DFT results

Formula; Symmetry; System; observed; Method; Volume per atom [Å^3/atom]
Zn3MgGe4As8; No. 1; -; -; HSE06; 23.3
Sn2RbCsO3; No. 166; -; -; SevenNet-l3i5 (machine-learned potential); 26.2
Co3Fe5; No. 155; -; -; PET-OMat-S (machine-learned potential); 11.6
Ba2N2Br; C2/c; -0.8% uniaxial strain along [100]; -; r2SCAN; 25.0
InAgS2; No. 166; -; volume = 19.76 Å³/atom (diffraction); PET-OMAD-S (machine-learned potential); 19.1
In3Ir2Sc3; No. 189; -; -; MS2; 19.5
Sn3SiO8; Cmmm; -; -; SCAN+rVV10; 10.9
Al2InP3; No. 156; (0001) plane strained biaxially by -0.5%; -; GFN1-xTB (tight binding); 22.9
Ga2IrSc; No. 63; -; -; LDA; 16.1
CuO; No. 131; uniaxial strain ∥ [001]: -2.4%; unstrained CuO (C2/c): volume = 9.85 Å³/atom (diffraction); PET-MAD-S 1.6 (machine-learned potential); 10.7
In3Ni2; No. 164; -; volume = 17.65 Å³/atom (diffraction); r2SCAN+rVV10; 17.4
Cd3BeS4; No. 215; -; -; PET-OMat-S (machine-learned potential); 22.7